Computed values

Crystal, Space group, Case, Method, Remark, Result, observed
trigonal W2TiS2Se4, P3m1, -3.6% [11-20] uniaxial strain, mTASK, -, computed bandgap 0.00 eV, -
tetragonal CsBe4Sb3, P4/mmm, lattice fixed to that of CsBe4As3, hybrid DFT (HSE06), -, computed bandgap 0.00 eV, -
tetragonal NaMg2AlSe4, I-42m, -, PET-OMat-S (machine-learned potential), -, volume 27.2 Å3/atom, -
tetragonal Ca5Bi2OSe, P4/mmm, -, MACE-MPA-0 (machine-learned potential), -, bulk modulus K 39 GPa, -
Ti4Ru6Bi2SbAs, Cm, -2% biaxial strain in the (001) plane, DFT (r2SCAN), -, unit-cell parameter a 14.01 Å; lattice parameter b 4.322 Å; cell parameter along the c axis 7.778 Å; mass per unit volume 10.11 g/cm^3; ⟨d_NN⟩ 2.546 Å; minimum first-shell distance around Sb 2.562 Å, -
orthorhombic NiOBr, Pmmn, -, hybrid DFT (HSE06), -, net magnetic moment μ 0.33 μ_B/atom, -
monoclinic Sr2ZrBiO6, P2_1/c, +1.5% [010] uniaxial strain, DFT (r2SCAN), -, volume 14.9 Å3/atom, -
tetragonal Ni4Re, I4/m, -, PET-OMat-S (machine-learned potential), -, Voigt–Reuss–Hill shear modulus 106.9 GPa; Hill Young's modulus E_H 278.6 GPa; elastic stiffness coefficient c11 344.7 GPa; elastic stiffness coefficient c12 169.1 GPa; elastic stiffness coefficient c13 194.7 GPa; elastic stiffness coefficient c33 316.4 GPa, -
orthorhombic PbZn2SnTe4, Pmmm, -, DFT (r2SCAN), -, formation energy from the elements -0.22 eV/atom, -
monoclinic SnGaSiN3, Cc, -, MACE-MPA-0 (machine-learned potential), -, volume 13.2 Å3/atom, -
triclinic C6Al2Cl10N2S4, P-1, -, r2SCAN+D3(BJ), -, volume 21.8 Å3/atom, "volume 22.63 Å³/atom (293 K, diffraction)"
hexagonal ScHfNi4Al2, P-6m2, -, DFT (PBEsol), -, volume 14.1 Å3/atom, -
Sc2OsPd, P4/mmm, -, HSEsol, -, volume 16.6 Å3/atom, -
Ta2Se3, P21/m, "+1.5% biaxial strain in the (100) plane, other dimensions held", PET-OMAD-S (machine-learned potential), -, strain energy 5.430 meV per atom; average in-plane stress (tensile positive) 2.849 GPa, -
Nb2Se3, P21/m, -, AM05, -, N(E) within ~0.2 eV of E_F 0.513 states/eV per atom, -
monoclinic Pd3Ni7, C2/m, -, DFT (r2SCAN), -, net magnetic moment μ 0.67 μ_B/atom, -
NaCu2VS4, P-42m, on the lattice of NaCu2VSe4, SCAN, doubtful, directional harmonic mean hole mass ⟨1/m_h*⟩⁻¹ 0.871 m_e, -
tetragonal SrMgPd2Cd, I-4m2, -, DFT (r2SCAN), -, computed bandgap 0.00 eV, -
tetragonal K3SiH7, P4/mbm, -, DFT (PBEsol), -, formation energy from the elements -0.21 eV/atom, -
monoclinic RuCo2Pt5Ni2, P2/m, -, DFT (PBEsol), -, mass per unit volume 16.52 g/cm^3; ⟨d_NN⟩ 2.608 Å; unit-cell parameter a 4.572 Å; lattice parameter b 2.671 Å; cell parameter along the c axis 10.88 Å; conventional unit cell angle β 96.70 °, -
Al2Si4Se11, P-1, -, SevenNet-l3i5+D3(BJ) (machine-learned potential), -, softest optical mode frequency at q = 0 (negative if unstable) -73.80 cm^-1, -
trigonal CdHgSSe, P3m1, -1.6% biaxial strain parallel to (0001), Stillinger-Weber (force field), -, volume 25.9 Å3/atom, -
monoclinic In2Ga3P4Sb, Cm, +2.4% [010] uniaxial strain, PET-OMat-S (machine-learned potential), -, volume 24.9 Å3/atom, -
monoclinic Y6ScInN8, C2/m, +2% biaxial strain parallel to (001), DFT (PBEsol), -, volume 14.1 Å3/atom, -